Computed values

Q: What does r2SCAN+rVV10 give for Ba3CaSe4 (Cmmm) (at 600 K)?
A: The frequency below which heat is carried in 100 nm grains (50%) is 49 cm-1 and the frequency below which heat is carried in 100 nm grains (90%) is 90 cm-1.

Q: What does r²SCAN give for wurtzite GeSi (P6_3mc)?
A: The mean phonon frequency (Ge) is 190 cm-1 and the mean phonon frequency (Si) is 337 cm-1.

Task: estimate the r²SCAN result for orthorhombic Al2 Ca5 Sb6 (Pbam).
Answer: band edge's slope at 300 K (conduction edge at a fixed lattice) -0.16 meV/K, band edge's zero point shift (conduction edge at a fixed lattice) -31 meV and band edge's shift at 300 K (conduction edge at a fixed lattice) -62 meV

Q: What does r2SCAN with spin–orbit coupling give for hole carriers in tetragonal Ag1 La1 O1 Te1 (P4/nmm)?
A: The highest power factor over relaxation time (with a coefficient of at least 100 microvolt per K, 300 K) is 3.5 ×10¹⁰ W/(m K² s) and the highest power factor over relaxation time (with a coefficient of at least 100 microvolt per K, 600 K) is 13 ×10¹⁰ W/(m K² s).

Q: What does HSE06 with spin–orbit coupling give for hole carriers in orthorhombic Ba3 O1 Sb2 (Pbam)?
A: The Seebeck coefficient at 300 K (doping 1e+18 per cm³) is 532 μV/K, the Seebeck coefficient at 300 K (doping 1e+19 per cm³) is 338 μV/K, the Seebeck coefficient at 300 K (doping 1e+20 per cm³) is 168 μV/K and the Seebeck coefficient at 300 K (doping 1e+21 per cm³) is 35 μV/K.

Q: What does r2SCAN+rVV10 give for triclinic Ge1 Se1 Te1 (P1) (at a temperature of 300 K)?
A: The median speed (heat carriers along the worst direction) is 0.95 km/s and the median lifetime (heat carriers along the worst direction) is 21 ps.

Q: What does r²SCAN give for trigonal As2 Sr1 Zn2 (P-3m1)?
A: The mean longitudinal polar phonon is 27 meV.

Q: What does r²SCAN give for orthorhombic Ag1 Cu2 P1 S4 (Pmn2_1)?
A: The largest Pockels coefficient is 2.13 pm/V, the largest n3r is 48.8 pm/V and the largest n3r over the permittivity along the field is 5.09 pm/V.

In experiments on TlInSe2 (I4/mcm), the volume is 27.90 Å³/atom (diffraction).
Q: What does r2SCAN+rVV10 give for tetragonal TlInSe2 (I4/mcm)?
A: The volume is 28 Å³ per atom.

Task: estimate the r2SCAN with spin–orbit coupling result for SrAg2SnSe4 (I222) (remark: The undoped crystal's own electrons and holes change the coefficient by 10 μV/K or more up to 10¹⁸ per cm³ at 300 K, up to 10¹⁹ at 600 K and up to 10¹⁹ at 900 K, and the second set's often at heavier doping and lower temperature too. Those values hang on the gap, and on giving electrons and holes the same relaxation time. r2SCAN usually makes a gap too narrow. HSE06 gives these bands a gap of 0.62 eV).
Answer: undoped carriers of each sign (300 K) 1e+17 per cm³, undoped carriers of each sign (600 K) 2e+18 per cm³ and undoped carriers of each sign (900 K) 8.2e+18 per cm³

Q: What does r2SCAN+rVV10 give for tetragonal As2 Sn1 Zn1 (P-4m2) (at a temperature of 600 K)?
A: The cubic forces at classical thermal displacements percent of harmonic is 24, the four phonon percent of heat carrying phonons scattering is 22 and the tunnelling percent of conductivity is 1.

Q: What does r2SCAN+U and HSE06 give for monoclinic Fe1 La1 O6 Sn1 Sr1 (Pc)?
A: The elastic constant (C46) is 3.8 GPa.

Task: estimate the r²SCAN result for orthorhombic Bi3 O7 Sn1 (C222_1).
Answer: volume 15 Å³ per atom

Task: estimate the r²SCAN result for GaSi23 (Pm-3n) (at 600 K) (remark: metallic, and in good metals electrons carry most of the heat; the lattice part leaves out scattering by electrons, so may be too high).
Answer: lattice thermal conductivity 2.4 W/(m K), isotopically pure lattice thermal conductivity 2.4 W/(m K), lattice thermal conductivity in 100 nm grains 2.1 W/(m K), lattice thermal diffusivity 1.4 mm²/s, isochoric heat capacity 1.78 MJ/(m³ K) and heat capacity weighted anharmonic linewidth percent of frequency 7.5

Measurements on AgSCN (C2/c) find a highest zone-centre phonon of 2150 cm⁻¹ (powder, Raman).
Task: estimate the r²SCAN result for orthorhombic AgSCN (Pnnm) (remark: without LO-TO splitting).
Answer: highest zone-center phonon frequency 2176 cm⁻¹

Q: What does r2SCAN+rVV10 give for monoclinic Cd2 Hg1 Se3 (Cc)?
A: The nearest neighbours (Cd–Se) is 2.64 Å and the nearest neighbours (Hg–Se) is 2.66 Å.